Computed values

Q: What does mBEEF give for MnC18N5H16O4 (P-1, #2) (+1.5% [001] uniaxial strain) (remark: doubtful)?
A: The average electron effective mass is 2.96 m_e.

Task: estimate the SevenNet-l3i5 (machine-learned potential) result for In2Ag4Ca3 (C2/m, #12) (+2.4% [100] uniaxial strain, lateral dimensions fixed).
Answer: strain energy 2.730 meV atom⁻¹ and uniaxial stress (tension positive) 1.417 GPa

Task: estimate the DFT (LDA) result for Fe2MnSi3 (Cmmm, #65).
Answer: formation energy per atom -0.41 eV/atom

Q: What does DFT (LDA) give for carbon dioxide (Pbcn, #60)?
A: The ΔE (vs. Cmce phase) is 5.24 meV atom⁻¹.

Task: estimate the DFT-PBEsol result for ZnCd2Pb2Se5 (Cm, #8).
Answer: formation energy per atom -0.45 eV/atom

Task: estimate the DFT-PBEsol result for Ga2ZnGeO6 (R3, #146).
Answer: formation energy per atom -1.81 eV/atom

Q: What does PET-OMat-S (machine-learned potential) give for Ba6Au3Sb2As (C2/c)?
A: The formation energy per atom is -0.94 eV/atom.

Task: estimate the r2SCAN+D3(BJ) result for Mo2Re2S7Se (P3m1) (at 1.5 GPa).
Answer: ΔV/V_0 -3.169 %

Task: estimate the DFT-PBEsol result for MoNb2ZrB4 (R-3m, #166).
Answer: density of states within about 0.2 eV of the Fermi energy 0.271 states/eV per atom

Q: What does DFT-PBEsol give for Zr2AuAg3K4S8 (C2, #5) (+1.6% [001] uniaxial strain, lateral dimensions fixed)?
A: The mean nearest-neighbour (NN) spacing is 2.665 Å, the distance from sulfur to the closest atom in its first coordination shell is 2.418 Å and the distance from S to its farthest first-shell neighbor is 2.556 Å.

Task: estimate the DFT-PBEsol result for SnBa5 (P4/mmm, #123).
Answer: formation energy per atom -0.22 eV/atom

Q: What does DFT (LDA) give for NiW3Ti2 (C2, #5) (remark: doubtful: it includes the strain energy of another functional's geometry)?
A: The formation energy per atom is 0.14 eV/atom.

Task: estimate the HSE06+D3 result for C5H4N2O3S2 (P-1, #2).
Answer: distance from N to its farthest first-shell neighbor 1.024 Å

Q: What does PBEsol+U+SOC give for CrRbS2O8 (P-3, #147)?
A: The net spin moment is 0.25 μ_B/atom.
In the lab, it shows a saturation moment per atom of 0.25 μB (powder, 1.8 K, magnetisation against field).

Task: estimate the DFT-PBEsol result for MgAu3 (I4/mmm, #139).
Answer: θ_D from elastic constants 198.6 K

Q: What does MACE-MPA-0 (machine-learned potential) give for Au7Ta5 (C2/m, #12) (remark: without LO-TO splitting)?
A: The highest-frequency Γ mode without LO–TO splitting is 133 cm^-1.

Q: What does rev-vdW-DF2 give for PdAl2F8 (C2/m)?
A: The density is 3.291 g/cm³, the mean nearest-neighbour (NN) spacing is 1.731 Å, the c is 5.334 Å, the β (conventional cell) is 108.9 degrees and the avg. NN distance at the Al site (4 neighbors) is 1.715 Å.

Q: What does DFT-PBEsol give for Sn4CuCo2Ni (C2/m, #12)?
A: The incompressibility is 125 GPa.

Q: What does HSE06+D3(BJ) give for C5H7N11O6 (P-1, #2) (at 0.5 GPa)?
A: The volume per atom is 9.8 Å³ per atom.
In the lab, C5H7N11O6 (P-1) at ambient pressure shows a volume of 9.97 Å³/atom (150 K, diffraction).

Task: estimate the DFT (LDA) result for VPt2S2Se4 (P-3m1) (spins ferromagnetic).
Answer: net spin moment 0.15 μ_B/atom

Task: estimate the PET-MAD-S 1.6 (machine-learned potential) result for ordered Y3Ag2Al0.5Ga0.5 (C2/m, #12) (+1.6% isotropic strain within the (010) plane).
Answer: strain energy 4.381 meV atom⁻¹ and direction-averaged in-plane stress σ_ip (positive for tension) 1.835 GPa

Task: estimate the DFT-PBEsol result for IrRu3 (P3m1, #156) (-1.2% isotropic strain within the (0001) plane).
Answer: density of states within about 0.4 eV of the Fermi energy 0.797 states/eV per atom, strain energy 10.15 meV atom⁻¹ and direction-averaged in-plane stress σ_ip (positive for tension) -9.925 GPa

Q: What does DFT-PBEsol give for PbFeBa2O6 (Fm-3m, #225) (remark: not the ground state)?
A: The volume per atom is 13.7 Å³ per atom.

Task: estimate the DFT (r2SCAN) result for Pb2NiPdLa2 (P-6m2, #187).
Answer: volume per atom 25.1 Å³ per atom

Task: estimate the DFT (r2SCAN) result for Sr2TaO4 (I4/mmm) (+3% uniaxial strain along [100], other dimensions held).
Answer: mean nearest-neighbour (NN) spacing 2.153 Å, distance from oxygen to the closest atom in its first coordination shell 2.012 Å and distance from O to its farthest first-shell neighbor 2.072 Å

Task: estimate the DFT (r2SCAN) result for In6NSb2PAs2 (Cm, #8) (-1.2% isotropic strain within the (001) plane).
Answer: volume per atom 27.1 Å³ per atom

Task: estimate the M06 result for CdAgNaSeS (P3m1, #156) (-1.5% [1-100] uniaxial strain).
Answer: computed lowest direct bandgap 1.510 eV

Task: estimate the r2SCAN+SOC result for InGa2 (I4/mmm) (remark: doubtful: the k-mesh, or the interpolation on it, may be too coarse).
Answer: volume per atom 20.9 Å³ per atom

Q: What does PBE0 give for Rb2KNbO4 (I-42m)?
A: The volume per atom is 23.7 Å³ per atom.

Q: What does r2SCAN+D3(BJ) give for YOI (R-3m) (+1.2% biaxial strain in the (0001) plane)?
A: The strain component in the direction normal to (0001) is -0.619 %.

Task: estimate the rev-vdW-DF2 result for ordered HfPtS1.5Se2.5 (Pm, #6).
Answer: volume per atom 22.1 Å³ per atom

Q: What does PBEsol+SOC give for Al2Np (Fd-3m, #227)?
A: The computed E_gap is 0.00 eV.
In the lab, it shows a band gap of 0 eV (MgCu2 type, metallic, no gap).